Simulation summary

Within HSE06, YInSc₂B₂N₆ (Cm, monoclinic) is found to have a computed band gap of 1.50 eV.
Ba₂SrCl₆ (P-62m, hexagonal) (+1.5% shear strain between [1-100] and [0001]) was studied in r2SCAN+D3(BJ)-ATM, where its lowest optical phonon at the zone centre (negative if imaginary) equals 57.16 cm⁻¹, its mean electronic relative permittivity equals 3.125 and its long-wavelength refractive index (mean over directions) equals 1.768.
Within HLE17, In₅Al₃P₈ (R3m, rhombohedral) is found to have a mean electron effective mass of 0.14 electron masses.
Sc₃InO₆ (R-3, rhombohedral) was studied in PBEsol, where its formation energy equals -3.09 eV per atom.
RhClIBr (C2, monoclinic) was studied in optB88-vdW, where its formation energy equals -0.76 eV per atom.
Ge₂SiC (Pmm2, orthorhombic) (+1.5% biaxial strain in the (001) plane) was studied in r2SCAN+D3(BJ)-ATM (remark: doubtful: the k-mesh, or the interpolation on it, may be too coarse), where its volume equals 16.1 Å³ per atom.
MgPb₂I₆ (C2/m, monoclinic) (-3% uniaxial strain along [010]) was studied in rVV10, where its computed smallest direct gap equals 2.376 eV.
Within PET-MAD-S 1.6 (machine-learned potential), TiIrCdAl (F-43m, cubic) is found to have a bulk modulus of 157 GPa.
Within r2SCAN+SOC, AuPd₂Sn₂Sb (R-3m, rhombohedral) is found to have a formation energy of -0.19 eV per atom.
Within vdW-DF3-opt2, CsRb₂NbSe₃Te (Cm, monoclinic) is found to have a formation energy of -1.06 eV per atom.
Pb₃GeS₃Se (Pmmm, orthorhombic) was studied in HSE06, where its lowest optical phonon at the zone centre (negative if imaginary) equals -155.4 cm⁻¹.
Within PET-OMAD-S (machine-learned potential), MgGa₂GeN₄ (I-42m, tetragonal) is found to have a shear modulus (Hill average) of 86.54 GPa, a Young's modulus (Hill average) of 221.2 GPa, an elastic constant C11 of 243.6 GPa, an elastic constant C12 of 120.8 GPa, an elastic constant C13 of 137.7 GPa and an elastic constant C33 of 217.5 GPa.
Within optB88-vdW, Hf₂Mo (I4/mmm, tetragonal) is found to have a density of states within about 0.2 eV of the Fermi level of 1.427 states/eV per atom and a mean Fermi velocity of 3.195 10⁵ m/s.
Ti₆GeSi (P-6m2, hexagonal) was studied in PBEsol, where its density of states within about 0.2 eV of the Fermi level equals 0.854 states/eV per atom.
Within PBEsol+SOC, VTiMo₂Te₈ (Pmm2, orthorhombic) is found to have a density of states within about 0.4 eV of the Fermi level of 0.682 states/eV per atom, a largest spin moment on one atom of 0.590 μB and a largest orbital moment on one atom, in size of 0.030 μB.
Experiment gives unstrained SrTiO3 (Pm-3m) a volume of 11.91 Å³/atom (diffraction). Within r2SCAN, SrTiO₃ (R-3, rhombohedral) (+3% biaxial strain in the (10-10) plane) is found to have a volume of 13.7 Å³ per atom.
In experiments on unstrained BeO (wurtzite, P63mc), the band gap is 10.6 eV. wurtzite BeO (P63mc) (+1.8% shear strain between [11-20] and [0001]) was studied in PBEsol, where its computed smallest direct gap equals 7.427 eV.
Within BEEF-vdW, SC16 GaAs (+2.25% biaxial strain in the (111) plane) (remark: doubtful: differences from other cells or methods may come from unequal k-meshes, smearings or other settings) is found to have a lowest optical phonon at the zone centre (negative if imaginary) of 62.69 cm⁻¹.
Within GFN1-xTB (tight binding), Ga₃AlP₄ (P-4m2, tetragonal) (-1.5% biaxial strain in the (001) plane) is found to have an energy relative to the unstrained cell of 3.332 meV/atom and a mean in-plane stress, positive in tension of -1.638 GPa.
Within LDA, TiTeS₂ (Pmn2₁, orthorhombic) (remark: doubtful: it includes the strain energy of another functional's geometry) is found to have a formation energy of -0.98 eV per atom.
Al₄Se₃STe₂ (C2, monoclinic) was studied in HSE06 (remark: doubtful: the result may have an error that comes from the set-up or the analysis), where its mean distance from the Al site to its 6 nearest neighbours equals 2.671 Å.
La₃SnO (Pm-3m, cubic) (+1.6% biaxial strain in the (001) plane, other dimensions held) was studied in r2SCAN, where its computed band gap equals 0.00 eV.
As measured, unstrained HgSe (F-43m) has a highest zone-centre phonon of 133 cm⁻¹ (90 K, Raman scattering). Within rVV10, HgSe (Pnma, orthorhombic) (-1.5% biaxial strain in the (100) plane) (remark: without LO-TO splitting) is found to have a highest zone-center phonon frequency of 184 cm⁻¹.
Within rev-vdW-DF2, Ga2TeS4 (C2/m) is found to have a computed smallest direct gap of 1.161 eV.